[DFT-PBEsol] beta-SbO2, -0.8% uniaxial strain along [001]: average volume per atom = 12.7 Å³ per atom [expt.: unstrained SbO2 (C2/c): volume = 12.66 Å³/atom (diffraction)]
[DFT-PBE] Nb2CN (Pmmm): calculated electronic band gap = 0.00 eV
[PET-OMat-S (machine-learned potential)] Al4TeSeP2 (Fmm2), at 1.5 GPa: average volume per atom = 21.1 Å³ per atom
[r²SCAN+D3(BJ)] Nb2WMoS8 (P3m1): lattice parameter a = 3.249 Å, c-axis length = 24.46 Å, density = 5.363 g/cm3, mean NN distance = 2.435 Å, min. Mo–1NN distance = 2.418 Å, longest Mo–neighbour distance in the first coordination sphere = 2.420 Å
[DFT-PBEsol] IrRh2Co3 (Cm): average volume per atom = 12.2 Å³ per atom
[DFT-PBEsol] AuMnSb (F-43m) (remark: not the ground state): D(E) averaged from about 0.2 eV below to about 0.2 eV above EF = 0.460 states/eV per atom, Fermi velocity averaged over the Fermi surface = 4.611 10⁵ m/s, near-EF spin polarization = -32.37 %, maximum local spin moment = 4.212 μB [expt.: ordered moment = 4.2 μB (for Mn)]
[DFT-PBE] ZrAl3 (I4/mmm), on the lattice of TiAl3 (remark: without LO-TO splitting): highest Γ-point phonon frequency = 377 cm⁻¹
[PET-OMat-S (machine-learned potential)] Hg4SnSe4Te (R3m) (remark: without LO-TO splitting): highest Γ-point phonon frequency = 144 cm⁻¹
[PET-MAD-S 1.6 (machine-learned potential)] LaSnPt2 (P4/mmm): modulus of rigidity (Hill average) = 12.34 GPa, E_Hill = 35.58 GPa, C11 = 126.6 GPa, C12 = 99.03 GPa, C13 = 82.65 GPa, C33 = 137.5 GPa
[PET-MAD-S 1.6 (machine-learned potential)] rock-salt LaS (Fm-3m): average volume per atom = 25.6 Å³ per atom [expt.: volume = 25.08 Å³/atom (diffraction)]
[r²SCAN+rVV10] monoclinic InSe (C2/m), at 1 GPa: calculated smallest direct gap = 1.443 eV [expt.: InSe (rhombohedral, R3m) at ambient pressure: smallest direct gap = 1.35 eV]
[DFT-PBE] B20 CrSi, +1% uniaxial strain along [111]: calculated electronic band gap = 0.00 eV [expt.: unstrained CrSi (P213): band gap = 0 eV (metallic, no gap)]